Calculated properties

Task: estimate the HSE06 result for a LaNiSiN(100) slab (P4/nmm, no. 129) (d_slab = 5.7 Å).
Answer: calculated E_gap 0.00 eV

Q: What does r2SCAN+D3(BJ) give for WS2 (R-3m)?
A: The mean atomic volume is 17.9 Å³ per atom.
In experiments on WS2 (R3m), the volume is 17.74 Å³/atom (diffraction).

Task: estimate the AM05 result for a Sc3RuAg2(110) slab (P4/mmm, no. 123) (d_slab = 6.9 Å).
Answer: density of states N(E) averaged over approximately EF ± 0.2 eV 0.890 states/eV per atom

Q: What does r2SCAN+rVV10 give for a neutral missing Ba atom (VBa) (site 1 of 2) in BaWN3 (P1, no. 1) (30-atom cell, chemical potentials of the pure elements) (remark: doubtful)?
A: The ΔEf is 5.95 eV.